Benchmark for C6H10Ba2O12S2 (P21/m)

Volume
- calculated, r2SCAN+rVV10: 11.24 Å³/atom
- expt.: 11.31 Å³/atom (295 K, diffraction)